First-principles data

According to r²SCAN+rVV10, rock-salt VH (Fm-3m, no. 225) has an energy of formation of -0.21 eV per atom. According to DFT-PBE, tetragonal Y2MgGa2 (P4/mbm, no. 127) has an energy of formation of -0.57 eV per atom. At the DFT-r2SCAN level, trigonal Ba5Ta4O15 (P-3m1, no. 164) shows an energy of formation of -3.31 eV per atom. At the DFT-PBE level, cubic Ca3Ir (Pm-3m, no. 221) shows an energy of formation of 0.04 eV per atom. At the DFT-r2SCAN level, AlB2-type DyGa2 shows an energy of formation of -0.77 eV per atom. At the HSE06+D3 level, monoclinic TaOBr2 (C2/m, no. 12) shows an energy of formation of -1.67 eV per atom. According to DFT-r2SCAN, orthorhombic EuRu2CP (Cmcm, no. 63) has an energy of formation of -0.62 eV per atom. According to r²SCAN+rVV10, half-Heusler TiCoSb (F-43m) has an energy of formation of -0.67 eV per atom. At the DFT-r2SCAN level, rhombohedral Ag11Sb (R-3m, no. 166) shows an energy of formation of 0.02 eV per atom. At the DFT-r2SCAN level, BiB3O6 (P3c1) shows an energy of formation of -2.18 eV per atom. At the r²SCAN+rVV10 level, tetragonal KNiGe (P4/nmm, no. 129) shows an energy of formation of -0.16 eV per atom. At the DFT-r2SCAN level, rhombohedral Li2Hf(CN2)3 (R-3c, no. 167) shows an energy of formation of -0.72 eV per atom. At the r²SCAN+rVV10 level, UO2F2 (R-3m) shows an energy of formation of -3.47 eV per atom. Measurements on UO2F2 (R-3m) find a formation enthalpy of -1653.5 kJ/mol (single crystal, 298.15 K, solution calorimetry). According to DFT-r2SCAN, tetragonal NdMgSnSb (P4/nmm, no. 129) has an energy of formation of -0.74 eV per atom. At the DFT-PBE level, hexagonal NaW4P5 (P6_3/mmc, no. 194) shows an energy of formation of -0.44 eV per atom. At the DFT-r2SCAN level, UCoSb2 (P4/nmm) shows an energy of formation of -0.45 eV per atom. At the DFT-r2SCAN level, Cu6GaAl (P-6m2) shows an energy of formation of -0.15 eV per atom. At the DFT-r2SCAN level, cubic SrVO3 shows an energy of formation of -3.04 eV per atom. According to DFT-r2SCAN, hexagonal ScOsP (P-62m, no. 189) has an energy of formation of -1.09 eV per atom. According to DFT (LDA), C40 MoSi2 has an energy of formation of -0.56 eV per atom. In the lab, MoSi2 (I4/mmm) shows a formation enthalpy of -132 kJ/mol (298 K, Knudsen effusion). According to DFT-r2SCAN, tetragonal GdNi2B2C (I4/mmm, no. 139) has an energy of formation of -0.53 eV per atom. At the DFT-r2SCAN level, rhombohedral Cu2RhIrO4 (R-3m, no. 166) shows an energy of formation of -0.68 eV per atom. At the DFT-r2SCAN level, rhombohedral Hf4Ga2C3 (R-3m, no. 166) shows an energy of formation of -0.87 eV per atom. According to vdW-DF-cx, Cs2WBr6 (Fm-3m) has an energy of formation of -1.14 eV per atom. When Cs2WBr6 (Fm-3m) is measured, the formation enthalpy is -1132 kJ/mol (single crystal, 298 K).